DFT results

Crystal, Space group, System, measured, Method, Result
MgCdZn₂O₄, "Cm, monoclinic", +1% biaxial strain in the (001) plane, -, DFT-PBE, lattice constant a 12.39 Å; b lattice parameter 3.405 Å; cell length c 5.800 Å; crystallographic density D_x 5.101 g/cm3; ⟨d_NN⟩ 2.026 Å; distance from cadmium to the closest atom in its first coordination shell 2.176 Å
Zr3GeO8, Immm, +2% uniaxial strain along [010], -, DFT-PBE, lattice constant a 6.351 Å; b lattice parameter 6.924 Å; cell length c 6.797 Å; crystallographic density D_x 5.270 g/cm3; ⟨d_NN⟩ 2.011 Å; distance from zirconium to the closest atom in its first coordination shell 2.065 Å
half-Heusler MgCuBi, -, -, a = 6.256 Å (cubic fluorite-like), DFT-PBEsol, lattice constant a 6.337 Å; crystallographic density D_x 7.749 g/cm3; ⟨d_NN⟩ 2.744 Å
SrLaCuO₄, "Cmmm, orthorhombic", -, -, DFT (r2SCAN), lattice constant a 5.419 Å; b lattice parameter 12.60 Å; cell length c 5.405 Å; crystallographic density D_x 6.373 g/cm3; ⟨d_NN⟩ 2.114 Å; distance from lanthanum to the closest atom in its first coordination shell 2.341 Å
BaCl₂, "Pnma, orthorhombic", -0.75% biaxial strain in the (100) plane, "BaCl2 (Pnma): a = 7.878, b = 4.731, c = 9.415 Å (diffraction, on the paper's own axes); unstrained BaCl2 (orthorhombic C23, Pnma): density = 3.888 g/cm³", DFT-PBEsol, lattice constant a 7.819 Å; b lattice parameter 4.640 Å; cell length c 9.261 Å; crystallographic density D_x 4.117 g/cm3; ⟨d_NN⟩ 3.065 Å; distance from chlorine to the closest atom in its first coordination shell 3.011 Å
BaSrRu₂O₆, "Imm2, orthorhombic", -0.5% biaxial strain in the (001) plane, -, DFT-PBE, lattice constant a 5.634 Å; b lattice parameter 7.957 Å; cell length c 5.728 Å; crystallographic density D_x 6.765 g/cm3; ⟨d_NN⟩ 2.128 Å; distance from barium to the closest atom in its first coordination shell 2.652 Å
CdZnTe₂, "P3m1, trigonal", -, -, DFT-PBE, lattice constant a 4.509 Å; cell length c 7.454 Å; crystallographic density D_x 5.479 g/cm3; ⟨d_NN⟩ 2.729 Å
Cs₄InNbBr₁₂, "R-3m, rhombohedral", -, -, DFT-PBE, lattice constant a 7.997 Å; cell length c 39.26 Å; crystallographic density D_x 3.890 g/cm3; ⟨d_NN⟩ 2.865 Å; distance from bromine to the closest atom in its first coordination shell 2.547 Å; distance from Br to its farthest first-shell neighbor 2.733 Å
RuSn₂, "I4/mcm, tetragonal", at 20 GPa, "RuSn2 (I4/mcm) at ambient pressure: a = 6.389, c = 5.693 Å (diffraction)", DFT (r2SCAN), lattice constant a 6.157 Å; cell length c 5.549 Å; crystallographic density D_x 10.69 g/cm3; ⟨d_NN⟩ 2.694 Å; distance from ruthenium to the closest atom in its first coordination shell 2.694 Å; distance from Ru to its farthest first-shell neighbor 2.774 Å
double perovskite Na₂LiAlH₆, -, -, "a = 7.385 Å (cubic perovskite), density = 1.405 g/cm³", DFT-PBEsol, lattice constant a 7.281 Å; crystallographic density D_x 1.479 g/cm3; ⟨d_NN⟩ 1.929 Å; distance from aluminum to the closest atom in its first coordination shell 1.749 Å; distance from Al to its farthest first-shell neighbor 1.749 Å
RbAgAu₆S₄, "Cm, monoclinic", +1% uniaxial strain along [010], -, DFT-PBE, lattice constant a 17.18 Å; cell length c 8.641 Å; crystallographic density D_x 7.413 g/cm3; ⟨d_NN⟩ 2.459 Å; distance from silver to the closest atom in its first coordination shell 2.481 Å; distance from Ag to its farthest first-shell neighbor 2.859 Å
MgPb, "Pmma, orthorhombic", +1% uniaxial strain along [010], -, DFT-PBEsol, lattice constant a 5.326 Å; b lattice parameter 3.575 Å; cell length c 5.324 Å; crystallographic density D_x 7.586 g/cm3; ⟨d_NN⟩ 3.203 Å; distance from magnesium to the closest atom in its first coordination shell 3.203 Å
Mn₂NiAuSb₂, "R3m, rhombohedral", at 2 GPa, -, DFT-PBEsol, lattice constant a 4.254 Å; cell length c 21.22 Å; crystallographic density D_x 9.125 g/cm3; ⟨d_NN⟩ 2.534 Å; distance from manganese to the closest atom in its first coordination shell 2.459 Å; distance from Mn to its farthest first-shell neighbor 2.969 Å
ZrW₂MoN₄, "P2/m, monoclinic", -0.8% uniaxial strain along [100], -, DFT-PBEsol, lattice constant a 4.948 Å; b lattice parameter 2.894 Å; cell length c 5.773 Å; crystallographic density D_x 12.27 g/cm3; ⟨d_NN⟩ 2.169 Å; distance from zirconium to the closest atom in its first coordination shell 2.249 Å
Ba2AuVO6, I4/mmm, -, -, PBE+U, lattice constant a 5.901 Å; cell length c 7.986 Å
MgCd₂PAs, "P3m1, trigonal", -, -, DFT-PBEsol, lattice constant a 4.217 Å; cell length c 6.797 Å; crystallographic density D_x 5.631 g/cm3; ⟨d_NN⟩ 2.687 Å; distance from cadmium to the closest atom in its first coordination shell 2.623 Å; distance from Cd to its farthest first-shell neighbor 3.021 Å
BaPbSn₂O₆, "P4/mmm, tetragonal", at 15 GPa, -, DFT-PBEsol, lattice constant a 3.999 Å; cell length c 7.991 Å; crystallographic density D_x 8.808 g/cm3; ⟨d_NN⟩ 2.159 Å; distance from lead to the closest atom in its first coordination shell 2.810 Å; distance from Pb to its farthest first-shell neighbor 2.828 Å
SiO₂, "Pna2₁, orthorhombic", -, SiO2 (hexagonal quartz-like): density = 2.65 g/cm³, DFT-PBE, lattice constant a 5.137 Å; b lattice parameter 7.130 Å; cell length c 5.097 Å; crystallographic density D_x 2.138 g/cm3; ⟨d_NN⟩ 1.625 Å; distance from oxygen to the closest atom in its first coordination shell 1.625 Å
BaSrIrO₄, "I4mm, tetragonal", +2.4% biaxial strain in the (001) plane, -, DFT-PBEsol, lattice constant a 4.039 Å; cell length c 12.72 Å; crystallographic density D_x 7.698 g/cm3; ⟨d_NN⟩ 2.159 Å; distance from oxygen to the closest atom in its first coordination shell 2.024 Å; distance from O to its farthest first-shell neighbor 2.055 Å
HfTaS₂Se₂, "Pm, monoclinic", -, -, PBE+D3(BJ), lattice constant a 5.930 Å; b lattice parameter 3.501 Å; cell length c 6.089 Å; crystallographic density D_x 7.638 g/cm3; ⟨d_NN⟩ 2.526 Å; β angle of the conventional unit cell 90.14 degrees
Y₂In₂AlN₅, "R-3m, rhombohedral", +2% biaxial strain in the (0001) plane, -, DFT-PBEsol, lattice constant a 3.368 Å; cell length c 38.95 Å; crystallographic density D_x 6.567 g/cm3; ⟨d_NN⟩ 2.322 Å; distance from nitrogen to the closest atom in its first coordination shell 2.236 Å; distance from N to its farthest first-shell neighbor 2.386 Å
Nb₂O₃Se, "P3m1, trigonal", +3% biaxial strain in the (0001) plane, -, PBE+D3(BJ), lattice constant a 3.157 Å; cell length c 10.28 Å; crystallographic density D_x 5.855 g/cm3; ⟨d_NN⟩ 2.200 Å; distance from oxygen to the closest atom in its first coordination shell 2.071 Å; distance from O to its farthest first-shell neighbor 2.306 Å
ZrTiGe₂Si₂, "C2, monoclinic", -, -, DFT (r2SCAN), lattice constant a 5.053 Å; b lattice parameter 8.665 Å; cell length c 5.104 Å; crystallographic density D_x 5.819 g/cm3; ⟨d_NN⟩ 2.638 Å; β angle of the conventional unit cell 119.6 degrees
AuInSeTe, P3m1, at 2 GPa, -, DFT-PBE, lattice constant a 4.416 Å; cell length c 7.168 Å; crystallographic density D_x 7.110 g/cm3; ⟨d_NN⟩ 2.648 Å; distance from tellurium to the closest atom in its first coordination shell 2.878 Å; distance from Te to its farthest first-shell neighbor 2.962 Å